| Crystal | Symmetry | Case | expt. | Functional | Remark | Result |
|---|---|---|---|---|---|---|
| K15Ga7Al8O28(NH2)F3 | P1 | - | - | HSE | - | theoretical E$_g$^dir 4.80 eV; theoretical band gap including spin-orbit coupling 4.80 eV; calculated density 3.13 g cm⁻³; energy above the lowest-energy combination of other phases 25 meV/atom |
| titanium ruthenium aluminum silicide (TiRu$_4$AlSi$_2$) | P4/mmm | (112) surface plane | - | r²SCAN | - | surface energy σ 2.43 J/m2 |
| Ti$_8$KO$_8$N$_4$ | P$\bar{3}$m1 | - | - | r²SCAN | - | volume per atom 13.1 Å³ per atom |
| Al$_4$GaNa$_8$HSi$_6$BO$_{26}$F(111) slab | P1 | - | - | r²SCAN | may be polar | surface energy σ 1.26 J/m2 |
| MgGdBO$_4$ | P2$_1$/c | - | - | r²SCAN | - | maximum on-site magnetic moment 6.85 μ_B; μ$_{0M}$ 0.00 T; E(lowest non-FM order) − E(FM) -2.1 meV per magnetic atom |
| Th$_2$Ir$_2$Pt$_4$Ga intermetallic | C2 | - | - | r²SCAN | - | theoretical E$_{gap}$ 0.00 eV |
| L10 PtNi(100) slab | P4/mmm | - | - | r²SCAN | - | surface energy σ 2.26 J/m2 |
| Zn2(NH2)F3 | Pmn21 | (100) surface | - | r²SCAN | - | surface energy σ 0.31 J/m2 |
| B1 CaO | - | - | volume 13.97 Å³/atom (293 K, diffraction) | r²SCAN | - | volume per atom 13.8 Å³ per atom |
| K4W3O10 | I4/mmm | - | - | r²SCAN | - | formation enthalpy -2.33 eV/atom |
| PtSn$_4$ intermetallic | P3$_1$21 | (01$\bar{1}$2) surface plane | PtSn4 (orthorhombic PtSn4, Ccce): work function 4.7 eV (film, (010) face, photoemission secondary electron cut-off) | r²SCAN | - | WF 4.29 eV |
| yttrium molybdenum oxide (Y$_2$Mo$_4$O$_{15}$) | P2$_1$/c | - | - | r²SCAN | - | shear modulus 28 GPa; E 71 GPa |
| scandium zirconium phosphide (Sc$_3$ZrP$_4$) | Pm$\bar{3}$m | - | - | r²SCAN | - | calculated density 3.90 g cm⁻³; energy above the lowest-energy combination of other phases -1 meV/atom; E$_{coh}$ per atom 5.59 eV/atom; electronic DOS g(E$_F$) 0.21 per eV per atom |
| CaSb$_2$Te$_4$(0001) slab | R$\bar{3}$m | - | - | r2SCAN+rVV10 | - | IP 5.32 eV |
| triclinic CaGe$_2$O$_5$ | - | H$_{\mathrm{i}}$ center | - | derived from HSE06, and from the study of a defect (r2SCAN, against HSE06's band edges) | - | energy of formation of singly positively charged hydrogen with the Fermi energy at the hydrogen donor level 2.07 eV |
| barium rhodium selenide (BaRh$_2$Se$_4$) | Pmmn | - | - | r2SCAN+rVV10 | - | formation enthalpy -1.00 eV/atom |
| beta-InSe | - | - | - | r²SCAN | - | shear modulus 11 GPa; E 29 GPa |
| lutetium sulfide (Lu$_2$S$_3$) | Fddd | - | - | r²SCAN | - | formation enthalpy -2.33 eV/atom |
| GeSi$_8$C$_9$ | P3m1 | compare: mixture | - | GGA-PBEsol | - | electronic band gap from the PBE functional revised for solids (PBEsol) 1.65 eV |
| In4As3P | P-43m | - | - | r2SCAN+rVV10 | - | volume per atom 27.4 Å³ per atom |
| CuCdBeAlTe4 | I-4 | - | - | r2SCAN+rVV10 | - | calculated density 5.47 g cm⁻³; energy above the lowest-energy combination of other phases 11 meV/atom; E$_{coh}$ per atom 3.32 eV/atom |
| sodium bismuth sulfide (NaBiS$_2$) | I4$_1$/amd | V$_{\mathrm{Bi}}$[0] center, Bi-rich | - | r2SCAN+rVV10 | - | E$_f$ 3.30 eV |
| KNaLa4Ge2Te3 | P3m1 | - | - | r²SCAN | - | theoretical E$_g$^dir 0.33 eV |
| tantalum aluminum nitride (Ta$_3$AlN) | Cmcm | - | - | r²SCAN | - | formation enthalpy -0.69 eV/atom |